## ZrTa2WC4 (space group I-4m2)
vdW-DF2 results
mean density of states in a window of roughly ±0.4 eV centred on E_F: 0.374 states/eV per atom

## orthorhombic Rh12Ti3Al (space group Fmm2)
r²SCAN results
mean density of states in a window of roughly ±0.4 eV centred on E_F: 0.923 states/eV per atom
formation energy referenced to the Pmmn phases of Rh3Al and Rh3Ti: 5.201 meV/atom

## tetragonal RhCo2Ni2Al5 (110) (space group P4/mmm), 8.1 Å film
HSE06 results
mean density of states in a window of roughly ±0.2 eV centred on E_F: 0.270 states/eV per atom
spin polarisation near the Fermi level: 6.81 %
largest single-site spin moment (m_max): 1.611 Bohr magnetons

## CdSn4Te5 (space group I4/mmm)
PET-OMat-S (machine-learned potential) results
arithmetic mean of the Voigt and Reuss shear moduli: 20.44 GPa
aggregate Young's modulus Y (VRH): 52.42 GPa
c11: 64.15 GPa
c12: 39.46 GPa
c13: 15.14 GPa
c33: 93.86 GPa

## orthorhombic NbAu2 (space group Cmcm)
PBEsol results
mean atomic volume: 16.9 Å^3/atom
measured: NbAu2 (P6/mmm): volume 16.89 Å³/atom (diffraction)

## NiAs-type magnesium telluride (11-20) (space group P63/mmc), 10.5 Å film
TASK results
valence band maximum below the vacuum level: 5.64 eV

## trigonal Fe2Co3Pd (space group P3m1), substitutional nickel impurity at the cobalt site (site 3 of 3), 8.33% Ni
PBEsol results
M_tot per cell: 39.53 Bohr magnetons
largest single-site spin moment (m_max): 2.591 Bohr magnetons

## BaAgVTe3 (space group P21/m), (100) surface, 7.8 Å film
HSE06 results
E_vac − E_CBM: 3.98 eV

## LaYBi2 (space group R-3m), (11-20) surface, 11.3 Å film
PBEsol results
E_vac − E_F: 3.74 eV

## monoclinic In5AlN3As3 (space group Cm), substitutional selenium impurity at the arsenic site (site 2 of 3), 1 in 9
mBEEF results
remark: doubtful: it includes the strain energy of another functional's geometry
ΔE_sub: -0.50 eV

## Mn2ZrWO8 (space group Cmmm), (010) surface, 7.0 Å film
r²SCAN results
remark: not the ground state
calculated band gap E_g: 1.12 eV

## AgNi2VS4 (space group P-42m), Cd substituting for V, 1 in 4
r²SCAN results
lattice parameter along the a axis: 5.373 Å
lattice parameter c: 5.799 Å
mean dopant-site bond length (CN = 4): 2.493 Å
relative change in mean atomic volume: 1.220 %